DFT results

PbHfO3 (P4mm) by DFT (PBE) → volume per atom 14.7 Å³/atom [experiment: PbHfO3 (Pbam): volume 13.97 Å³/atom (diffraction)]
P4S5 (P21/m), +3.6% shear strain between [100] and [010] by LAK (remark: doubtful) → CBM effective mass 0.85 m_e
RePt9 (P-6m2) by DFT-LDA → cell parameter a 2.728 Å, c-axis lattice parameter 22.81 Å, ρ 21.93 g/cc, average nearest-neighbor distance ⟨dNN⟩ 2.705 Å, minimum first-shell distance around Pt 2.650 Å, d_max from Pt to its first coordination shell 2.812 Å
LiAlCr4S8 (F-43m) by DFT (PBE) → ρ 3.272 g/cc, average nearest-neighbor distance ⟨dNN⟩ 2.340 Å, cell parameter a 10.04 Å, average distance from the Li site to its 4 nearest neighbors 2.377 Å